Calculated properties

crystal; space group; method; remark; largest atomic moment [μB]; magnetisation [T]; size of the spin polarisation at Fermi level [%]; lead of parallel spins over the best other order [meV per magnetic atom]; measured
tetragonal CoRh₂Sb; -; r²SCAN; -; 1.98; 0.44; 5; 110; ordered moment 2.24 μB (tetragonal D022 Heusler, single crystal, for Co, 10 K, single-crystal neutron diffraction), saturation moment per atom 0.65 μB (tetragonal D0_22 Heusler, single crystal, 2 K, magnetometry)
Cu₃Ir; I4₁32; r²SCAN; the magnetic order is undecided; 0.30; 0.08; 2; 2; -